DFT results

Task: estimate the r²SCAN result for SrCd2O3 (Immm).
Answer: shear modulus of elasticity 54 GPa and modulus of elasticity in tension 141 GPa

Task: estimate the r²SCAN result for Ga5RuO4 (P-1).
Answer: ρ 6.89 g/cm^3, formation energy ΔE_cp relative to the most competing phases 112 meV atom⁻¹ and E_coh 4.61 eV atom⁻¹

Q: What does r2SCAN+DMFT at 600 K with a fixed double counting, paramagnetic give for Co3Rh4Pt (P-6m2) (double counting: fixed, bands: r2scan, kelvin: 600)?
A: The paramagnetic DMFT band gap is 0.0 eV, the largest long-lived local moment of the paramagnet along a single axis from dynamical mean-field theory is 1.00 μ_B and the largest instantaneous local magnetic moment along one axis from DMFT is 1.72 μ_B.

Q: What does r2SCAN+U give for Ag2MoO5 (I41/a)?
A: The compression modulus is 76 GPa.

Q: What does r2SCAN+U give for ferroferric oxide (Pm)?
A: The volume per atom is 10.8 Å^3/atom.
Experimentally, Fe3O4 (Fd-3m) has a volume of 10.57 Å³/atom (diffraction).

Task: estimate the HSE06 result for InAlTe3 (Cc).
Answer: computed energy band gap 1.60 eV

Q: What does r²SCAN give for KNa2Sc2TiSe6 (P-1) (remark: the magnetic order is undecided)?
A: The highest magnetic moment on any atom is 0.87 μ_B, the spontaneous magnetization is 0.04 T, the Fermi-level spin polarization magnitude is 100 % and the energy gain of the FM state over the most stable alternative spin configuration is 0.0 meV per magnetic atom.

Q: What does r2SCAN+rVV10 give for ZrW2O7 (C2/c)?
A: The formation energy from the elements is -2.65 eV atom⁻¹.

Task: estimate the r²SCAN result for PbSc2O2 (I4/mmm).
Answer: computed energy band gap 0.00 eV

Q: What does r²SCAN give for CrIr2Ag (Pmma)?
A: The magnetization M is 0.00 Bohr magnetons per atom.

Task: estimate the r2SCAN+U+rVV10 result for TiTaF7 (C2/m).
Answer: volume per atom 12.8 Å^3/atom

Task: estimate the r2SCANh result for pyrochlore sodium tantalate.
Answer: computed energy band gap 4.03 eV
Measurements on NaTaO3 (orthorhombic perovskite, Pnma) find a band gap of 4.0 eV.

Q: What does HSE06 give for rhombohedral perovskite BiAlO3?
A: The computed direct gap E_g^dir is 4.08 eV.

Q: What does r²SCAN give for Li3ScP2 (Ia-3) (without spin polarization)?
A: The volume per atom is 18.2 Å^3/atom.

Q: What does r2SCANh give for magnesium thioaluminate (Pna21)?
A: The formation energy from the elements is -1.42 eV atom⁻¹.

Task: estimate the r²SCAN result for Sr3Tm2Si5 (P21/m).
Answer: ρ 5.03 g/cm^3, formation energy ΔE_cp relative to the most competing phases 40 meV atom⁻¹ and density of states at the Fermi level 0.35 per eV per atom

Task: estimate the r2SCAN+rVV10 result for GeNbSbO5 (P21/c).
Answer: volume per atom 14.3 Å^3/atom

Q: What does r2SCAN+rVV10 give for RhNbF8 (P-1)?
A: The volume per atom is 13.6 Å^3/atom.

Q: What does r²SCAN give for PdZrO3 (P21/m)?
A: The formation energy from the elements is -2.13 eV atom⁻¹.

Task: estimate the r2SCAN+U result for Ba2Ti5O9 (Pmm2) (remark: not an altermagnet).
Answer: current spin polarization along the optimal direction 0.00 %, max. AM spin splitting 0.00 eV and average AM spin splitting 0.000 eV

Task: estimate the HSE06 with spin-orbit coupling result for HgBH4 (P42/mnm).
Answer: ΔE_g (smallest vertical gap minus band gap, HSE06 with SOC) 0.21 eV and spin–orbit lowering of the HSE06 gap E_g -0.01 eV

Q: What does r²SCAN give for the Sc3GeSe2 (0 0 1) surface (Immm)?
A: The electron work function is 2.94 eV.

Task: estimate the r2SCAN+rVV10 result for MgGe2As2 (I41/amd).
Answer: ρ 4.37 g/cm^3, formation energy ΔE_cp relative to the most competing phases 72 meV atom⁻¹, E_coh 3.43 eV atom⁻¹ and density of states at the Fermi level 0.13 per eV per atom

Task: estimate the r2SCAN+rVV10 result for MgHg3O4 (C2).
Answer: formation energy from the elements -1.04 eV atom⁻¹

Task: estimate the r2SCAN+rVV10 result for mercury(II) metavanadate (Pbcn).
Answer: shear modulus of elasticity 41 GPa and modulus of elasticity in tension 111 GPa

Task: estimate the r²SCAN result for the Sr3Ca3Ti2Ge4O18 (0 1 1) surface (P1).
Answer: E_surf 1.28 J/m²

Q: What does r²SCAN give for Ca3Al2F12 (Ia-3d)?
A: The compression modulus is 64 GPa.

Task: estimate the r²SCAN result for Ga5Ge2 (Cm).
Answer: computed energy band gap 0.24 eV

Task: estimate the r2SCAN+rVV10 result for BiScTe3 (P2/c).
Answer: formation energy from the elements -0.83 eV atom⁻¹

Task: estimate the r²SCAN result for WMo2N3 (Amm2).
Answer: formation energy from the elements -0.51 eV atom⁻¹

Task: estimate the r²SCAN result for Nb2Se (C2/m).
Answer: shear modulus of elasticity 59 GPa and modulus of elasticity in tension 154 GPa

Q: What does r²SCAN give for VMoCoAgZnSi (P1)?
A: The volume per atom is 13.3 Å^3/atom.